Calculated properties

r2SCAN gives InGa2AlSb4 (space group P3m1) (remark: doubtful) a κ_L,c(300 K) of 11.80 W/(m K).
PBEsol predicts that InAl3N4 (space group R3m) (remark: doubtful) has a κ_L,c(300 K) of 25.98 W/(m K).
PBEsol predicts that GaAlN2 (space group P3m1) (under an applied pressure of 6 GPa) (remark: doubtful) has a κ_L,c(300 K) of 135.3 W/(m K).
PBEsol predicts that In4P2AsSb (space group R3m) (remark: doubtful) has a κ_L,c(300 K) of 7.602 W/(m K).
PBEsol gives HgZnSe2 (space group R3m) (remark: doubtful) a κ_L,c(300 K) of 1.365 W/(m K).
r2SCAN predicts that Li2HfF6 (space group P-31m) (remark: doubtful: two programs disagree under PBEsol) has a κ_L,c(300 K) of 4.447 W/(m K).
r2SCAN gives InGa4Al2P7 (space group R3m) (remark: doubtful) a κ_L,c(300 K) of 22.58 W/(m K).
r2SCAN+D3(BJ) gives 2H-SnS2 (remark: doubtful: two programs disagree under rev-vdW-DF2) a κ_L,c(300 K) of 2.207 W/(m K). Experiment gives SnS2 (P-3m1) a thermal conductivity of 3.45 W/(m K) (nanostructure, 16 nm, in the basal plane, 295 K, microfabricated thermoelectric measurement platform).
r2SCAN predicts that AlBN2 (space group R3m) (under an applied pressure of 15 GPa) (remark: doubtful) has a κ_L,c(300 K) of 57.73 W/(m K).
r2SCAN gives Mg3CdZn2O6 (space group P3m1) (remark: doubtful: two programs disagree under PBEsol) a κ_L,c(300 K) of 3.907 W/(m K).
PBEsol predicts that B3N2P (space group I-4m2) (+1.5% axial strain in the [100] direction) (remark: doubtful) has a κ_L,c(300 K) of 122.9 W/(m K).
r2SCAN predicts that PbHfO3 (space group R-3) (remark: doubtful: two programs disagree under PBEsol) has a κ_L,c(300 K) of 0.986 W/(m K).
PBEsol predicts that CdAl4P4Se (space group R3m) (remark: doubtful) has a κ_L,c(300 K) of 4.069 W/(m K).
PBEsol predicts that MgPb2S2Se (space group I4/mmm) (under an applied pressure of 2 GPa) (remark: doubtful) has a κ_L,c(300 K) of 1.972 W/(m K).
r2SCAN gives MgZnO2 (space group P4/nmm) (under an applied pressure of 4.5 GPa) (remark: doubtful: two programs disagree under PBEsol) a κ_L,c(300 K) of 15.02 W/(m K).
r2SCAN gives Ga3PAs2 (space group I-4m2) (remark: doubtful: two programs disagree under PBEsol) a κ_L,c(300 K) of 29.75 W/(m K).
r2SCAN gives MgHgZn2S4 (space group P3m1) (remark: doubtful: two programs disagree under PBEsol) a κ_L,c(300 K) of 1.291 W/(m K).
PBEsol predicts that Ga5P3AsSb (space group R3m) (remark: doubtful) has a κ_L,c(300 K) of 10.10 W/(m K).
PBEsol gives CdHg3Zn2S6 (space group P3m1) (remark: doubtful) a κ_L,c(300 K) of 0.929 W/(m K).
r2SCAN gives LuAlCO (space group P63mc) (remark: doubtful) a κ_L,c(300 K) of 18.51 W/(m K).
r2SCAN gives InAlN2 (space group P3m1) (under an applied pressure of 6 GPa) (remark: doubtful: two programs disagree under PBEsol) a κ_L,c(300 K) of 84.37 W/(m K).
r2SCAN predicts that InGa2Al3As6 (space group P3m1) (remark: doubtful) has a κ_L,c(300 K) of 15.03 W/(m K).
PBEsol predicts that AlB2N2P (space group I-4m2) (remark: doubtful: two programs disagree under PBEsol) has a κ_L,c(300 K) of 46.45 W/(m K).
PBEsol gives CuAu-I GaAlAs2 (remark: doubtful: two programs disagree under PBEsol) a κ_L,c(300 K) of 30.54 W/(m K). In the lab, Al0.5Ga0.5As (alloy, F-43m) shows a thermal conductivity of 11 W/(m K) (alloy).
PBEsol predicts that LiBeP (space group P4/nmm) (+1.5% uniaxial strain along [001]) (remark: doubtful) has a κ_L,c(300 K) of 4.478 W/(m K).
r2SCAN predicts that CaHg2ZnS4 (space group P3m1) (remark: doubtful) has a κ_L,c(300 K) of 0.461 W/(m K).
PBEsol gives InGaAs2 (space group P3m1) (remark: doubtful) a κ_L,c(300 K) of 10.27 W/(m K). Experimentally, In0.5Ga0.5As (alloy, F-43m) has a thermal conductivity of 0.05 W/(cm K) (polycrystal, lattice part, minimum of the alloy series).
r2SCAN gives Ge2SiN4 (space group R3m) (remark: doubtful) a κ_L,c(300 K) of 44.23 W/(m K).
r2SCAN predicts that 2H-GaP (biaxial ε_∥ = +3%, (11-20) plane) (remark: doubtful: two programs disagree under PBEsol) has a κ_L,c(300 K) of 60.83 W/(m K). When GaP (F-43m) is measured, the thermal conductivity is 110 W/(m K) (298 K, undoped).
PBEsol gives SnSi5 (space group I-4m2) (remark: doubtful: two programs disagree under PBEsol) a κ_L,c(300 K) of 24.97 W/(m K).
r2SCAN+rVV10 gives rhombohedral BN (under an applied pressure of 4.5 GPa) (remark: doubtful) a κ_L,c(300 K) of 31.71 W/(m K). Measurements on BN (P63/mmc) at ambient pressure find a thermal conductivity of 4.8 W/(m K) (along c, 295 K, time-domain thermoreflectance).
r2SCAN gives Mg3CdZn2Se6 (space group P3m1) (remark: doubtful) a κ_L,c(300 K) of 3.836 W/(m K).